First-principles data

cubic cesium tin iodide (space group #221)
functional: DFT (PBE)
cell volume per atom: 50.2 Å³ per atom
experimental value: CsSnI3 (Pnma): volume = 43.59 Å³/atom (300 K, diffraction)

NiInSn (space group F-43m)
functional: DFT (PBEsol)
cell volume per atom: 19.3 Å³ per atom

cubic magnesium germanide, at 0.5 GPa
functional: PET-MAD-S 1.6 (machine-learned potential)
cell volume per atom: 21.3 Å³ per atom

TaMo (space group #221)
functional: DFT (PBEsol)
cell volume per atom: 16.3 Å³ per atom

Li2SrTa2Se7 (space group #139)
functional: PET-MAD-S 1.6 (machine-learned potential)
cell volume per atom: 22.9 Å³ per atom

MnO (space group R-3m)
functional: PBEsol+U
cell volume per atom: 10.8 Å³ per atom
experimental value: MnO (Fm-3m): volume = 10.97 Å³/atom (diffraction)

NbRu (space group #65)
functional: DFT (PBEsol)
cell volume per atom: 15.5 Å³ per atom
experimental value: NbRu (P4/mmm): volume = 15.21 Å³/atom (diffraction)

NiAs-type SnCu, at 9 GPa
functional: DFT (PBE)
cell volume per atom: 17.6 Å³ per atom
experimental value: SnCu (P63/mmc) at ambient pressure: volume = 19.33 Å³/atom (diffraction)

LuNi2Si2 (space group I4/mmm)
functional: DFT (r2SCAN)
cell volume per atom: 14.3 Å³ per atom

LiBiO3 (lithium bismuthate) (space group #167)
functional: DFT (PBE)
cell volume per atom: 12.4 Å³ per atom

fresnoite (Ba2TiSi2O8), (100) in-plane biaxial strain of -2.25%
functional: PET-MAD-S 1.6 (machine-learned potential)
cell volume per atom: 14.3 Å³ per atom
experimental value: unstrained Ba2TiSi2O8 (P4bm): volume = 14.57 Å³/atom (diffraction)

Sn2CSi5 (space group #35)
functional: DFT (PBE)
cell volume per atom: 20.8 Å³ per atom

PbTiO2S (space group Pmm2)
functional: SevenNet-l3i5 (machine-learned potential)
cell volume per atom: 16.7 Å³ per atom

TaTi2RuO8 (space group #47)
functional: PET-OMat-S (machine-learned potential)
cell volume per atom: 11.1 Å³ per atom

RhCuAl2 (space group #99), (001) in-plane biaxial strain of +1%
functional: BLYP
cell volume per atom: 15.0 Å³ per atom

wurtzite aluminum antimonide, (11-20) in-plane biaxial strain of +1%
functional: DFT (PBE)
cell volume per atom: 30.7 Å³ per atom
experimental value: unstrained AlSb (F-43m): volume = 28.86 Å³/atom (diffraction)

TiFeO3 (space group #63)
functional: DFT (PBEsol)
cell volume per atom: 9.5 Å³ per atom
experimental value: TiFeO3 (R-3): volume = 10.53 Å³/atom (diffraction)

CoCdB2 (space group Amm2), at 7.5 GPa
functional: DFT-LDA
cell volume per atom: 10.0 Å³ per atom

In3Al3PAs5 (space group P3m1)
functional: PET-OMat-S+D3(BJ) (machine-learned potential)
cell volume per atom: 25.0 Å³ per atom

WTiC2 (space group #166)
functional: DFT-LDA
cell volume per atom: 9.9 Å³ per atom

CdZnSnGeO6 (space group #146)
functional: MACE-MPA-0 (machine-learned potential)
cell volume per atom: 11.9 Å³ per atom

Cd2SSe (space group #160)
functional: Stillinger-Weber (force field)
cell volume per atom: 26.2 Å³ per atom

Ce2InO2 (space group I4/mmm)
functional: DFT (PBEsol)
cell volume per atom: 20.1 Å³ per atom

Na2CdSe2 (space group #72)
functional: PET-OMat-S+D3(BJ) (machine-learned potential)
cell volume per atom: 25.3 Å³ per atom

VW4N5 (space group #187), (0001) in-plane biaxial strain of -1.5%
functional: DFT (PBE)
cell volume per atom: 9.9 Å³ per atom

PrPdInO4 (space group #107)
functional: MACE-MPA-0 (machine-learned potential)
cell volume per atom: 13.6 Å³ per atom

TaWC2 (space group #166), +2.4% uniaxial strain parallel to [1-100]
functional: MACE-MPA-0 (machine-learned potential)
cell volume per atom: 10.9 Å³ per atom

4H-silicon carbide, +0.5% uniaxial strain parallel to [0001]
functional: DFT (PBEsol)
cell volume per atom: 10.4 Å³ per atom
experimental value: unstrained SiC (R3m): volume = 10.35 Å³/atom (diffraction)

CoFe (space group #156)
functional: DFT (PBE)
cell volume per atom: 11.4 Å³ per atom
experimental value: CoFe (Pm-3m): volume = 11.66 Å³/atom (diffraction)

AgSbO2 (space group #12)
functional: DFT (PBEsol)
cell volume per atom: 16.7 Å³ per atom

Heusler Co2MnGa (space group #225)
functional: MACE-MPA-0 (machine-learned potential)
cell volume per atom: 11.8 Å³ per atom

NbP (niobium phosphide) (space group #187)
functional: DFT (PBE)
cell volume per atom: 16.0 Å³ per atom